DFT results

AgLaTe₂ (#19) | MACE-MPA-0+D3(BJ) (machine-learned potential) | average volume per atom 31.3 Å³/atom
Zn₄CoMn (#123), -3% uniaxial strain along [100] | DFT (LDA) | theoretical bandgap 0.00 eV
γ-silicon nitride | DD-r2SCANH | theoretical Eg^dir 5.464 eV [experiment: band gap = 5.05 eV]
PdRuZr₂ (#225) | PET-OMAD-S (machine-learned potential) | average volume per atom 17.5 Å³/atom
Sn₂Ni₃Au₂ (#166) | DFT-r2SCAN | ab-plane electron-phonon resistivity at 300 K 10.94 μΩ cm | phonon-limited electrical resistivity ρc at 300 K 19.63 μΩ cm | electron-phonon coupling constant λ 0.332 | electronic mean free path at T = 300 K 8.396 nm
AlGa₃PAs₃ (#25), +1.5% uniaxial strain along [010] | PET-OMat-S (machine-learned potential) | elastic strain energy 1.686 meV atom⁻¹ | tension-positive uniaxial stress 1.537 GPa
Sn3TeSe8 (R-3m), +1.5% shear strain between [11-20] and [0001] | r2SCAN+D3(BJ) | lowest optical phonon frequency at Γ (imaginary shown as negative) 55.75 cm^-1
MgAs4 (P21/c) | BEEF-vdW (remark: doubtful: the gap is so narrow that the bands may be inverted) | conduction-band effective mass 0.32 m_0
kesterite Cu2ZnGeS4 (I-4) | DFT-HSE06 | theoretical bandgap 1.91 eV [experiment: band gap = 2.11 eV (10 K, optical transmission)]
Hg₅CdSe₂Te₄ (#8) | DFT-r2SCAN | lattice constant a 15.10 Å | cell parameter along the b axis 4.562 Å | c-axis length 12.84 Å | theoretical density 7.397 g/cm^3 | ⟨dNN⟩ 2.745 Å | interaxial angle β in the conventional cell 115.1 deg
Cu₃Sr (#166) | DFT-PBEsol | elastic stiffness coefficient c13 21.18 GPa | elastic stiffness coefficient c33 93.57 GPa | elastic stiffness coefficient c44 14.15 GPa | direction-averaged Drude plasma frequency 5.214 eV | ab-plane unscreened plasma frequency 6.056 eV | Drude plasma energy ħω_p along the c axis 2.865 eV
In₃P₂As (#31) | DFT-r2SCAN | bulk elastic modulus 65 GPa
CdMgY₂Cs₂Se₆ (#38), on the lattice of Cs2Y2MgZnSe6 | DFT-r2SCAN | ⟨dNN⟩ 2.800 Å | average Cd-site bond length (4 nearest neighbors) 2.632 Å
RbGdS₂ (#166) | TASK | highest spin moment of any atom 6.766 μ_B
PbNa₂I₄ (#65), +2.4% biaxial strain in the (001) plane, other dimensions held | DFT-PBEsol | theoretical bandgap 2.84 eV
Al₅AsSb₄ (#44), at 2 GPa | DFT-r2SCAN | lattice constant a 4.257 Å | cell parameter along the b axis 21.30 Å | c-axis length 6.006 Å | theoretical density 4.250 g/cm^3 | ⟨dNN⟩ 2.567 Å | smallest first-neighbour distance of antimony 2.631 Å